SnGe3S2Te2 (Pm) by rev-vdW-DF2 => volume 25.9 Å³ per atom
tungsten disulfide (WS2) (P6_3/mmc) by GFN1-xTB (tight binding) => volume 17.1 Å³ per atom [expt.: volume = 17.68 Å³/atom (diffraction)]
wurtzite aluminum phosphide by GFN1-xTB (tight binding) => volume 21.5 Å³ per atom
ScInAlGaO6 (R3), 2 + 2 superlattice by DFT (PBEsol) (remark: doubtful: it includes the strain energy of another functional's geometry) => energy of formation -2.58 eV per atom
Sn2RbCsBr6 (P4/mmm), superlattice with a 1 + 1 repeat by DFT (r2SCAN) (remark: doubtful: it includes the strain energy of another functional's geometry) => energy of formation -1.44 eV per atom
NiCoFe2B4 (Pm), superlattice with a 1 + 1 repeat by DFT-LDA (remark: doubtful: it includes the strain energy of another functional's geometry) => energy of formation -0.48 eV per atom
VPO3, 2D slab, bilayer, 180° twist, O on top of O by DFT-LDA (remark: doubtful: the cells may be in different spin or electronic states, so their differences needn't come from the stated change) => calculated smallest direct gap 0.502 eV
Zn6SSe5 (Cm) by DFT (r2SCAN) => energy of formation -0.86 eV per atom
VHfLi2 (Pmmm) by RPBE => density of states within about 0.4 eV of the Fermi level 0.808 states/eV per atom
CsKSn2I6 (P4/mmm), 1 + 1 superlattice by DFT (PBE) => energy of formation -1.00 eV per atom
AgCuTa2S4 (P3m1), superlattice with a 2 + 2 repeat by vdW-DF-cx => energy of formation -0.98 eV per atom
ordered Mg0.5Cd0.5O (P-4m2) by WC => energy of formation -1.87 eV per atom